- CoOF in P41212, spins up-up-down-down: GGA-PBEsol density of states N(E) averaged over approximately EF ± 0.4 eV 0.714 states/eV per atom, largest on-site spin moment 1.677 μB, total energy relative to the calculation initialised with parallel magnetic moments -34.20 meV per Co atom
- orthorhombic N2 O1 Ta1 Y1 in Ima2: r²SCAN (remark: doubtful: it includes the strain energy of another functional's geometry) formation energy from the elements -2.17 eV per atom
- tetragonal Ba1 Co1 O2 in P4/nmm: r²SCAN (remark: not the ground state) density of states N(E) averaged over approximately EF ± 0.2 eV 0.541 states/eV per atom, spin polarization around the Fermi energy -99.97 %, largest on-site spin moment 2.541 μB
- monoclinic Ge5 Si1 Ti6 in C2: r²SCAN theoretical density 5.951 g cm⁻³, average distance from each atom to its closest neighbor 2.541 Å, unit cell dimension a 8.171 Å, b-axis lattice constant 9.554 Å, lattice parameter c 5.141 Å, β (conventional cell) 109.4 deg
- monoclinic Bi3 Sc1 Se4 Te2 in Cm: rev-vdW-DF2 theoretical density 6.912 g cm⁻³, average distance from each atom to its closest neighbor 2.853 Å, unit cell dimension a 19.77 Å, b-axis lattice constant 4.149 Å, lattice parameter c 7.327 Å, β (conventional cell) 96.45 deg
- monoclinic Ca1 Ga4 O7 in C2/c, +2.4% uniaxial strain along [100], other dimensions held: HSE theoretical VBM–CBM gap 4.34 eV
- W2Ru in Cmcm: r²SCAN theoretical density 17.04 g cm⁻³, average distance from each atom to its closest neighbor 2.709 Å, unit cell dimension a 3.857 Å, b-axis lattice constant 12.16 Å, lattice parameter c 3.897 Å, mean distance d_avg of the 8 nearest atoms from the Ru site 2.742 Å
- hexagonal B1 Pt4 U1 in P6/mmm: rMS-RPBEl theoretical VBM–CBM gap 0.00 eV
- monoclinic tetrafluorobenzene in P2₁/c: r2SCAN+D3(BJ) (remark: doubtful) directionally averaged hole effective mass (harmonic mean) 3.314 m0
- orthorhombic Ag2 Ge1 S3 in Imm2: SOGGA theoretical VBM–CBM gap 0.00 eV [experimental value: Ag2 Ge1 S3 (Cmc21): band gap 2.04 eV (powder, UV-vis diffuse reflectance)]
- Cs2MoI3Br3 in P-3m1, +2% biaxial strain in the (0001) plane: HSEsol magnetic moment per atom 0.22 μ_B/atom
- rhombohedral Sb1 Se2 Tl1 in R-3m: PET-OMat-S (machine-learned potential) shear modulus (VRH average) 17.95 GPa, Hill-averaged Young's modulus 46.15 GPa, single-crystal elastic constant C11 61.36 GPa, single-crystal elastic constant C12 18.61 GPa, single-crystal elastic constant C13 27.91 GPa, single-crystal elastic constant C33 50.89 GPa
- hexagonal B6 Cr1 Nb2 in P6/mmm, on the lattice of V2CrB6: rSCAN magnetic moment per atom 0.22 μ_B/atom
- monoclinic Cu2 Hg1 Se1 Sn1 Te3 in Cm: SevenNet-0 (machine-learned potential) compression modulus 46 GPa
- tetragonal Al1 Mg4 Pt3 in P4/mmm, on the lattice of Mg4Pt3In: r²SCAN density of states N(E) averaged over approximately EF ± 0.2 eV 0.308 states/eV per atom
- orthorhombic Al6 Co4 Ni1 Rh1 in Imm2, +0.5% uniaxial strain along [001]: HSE magnetic moment per atom 0.29 μ_B/atom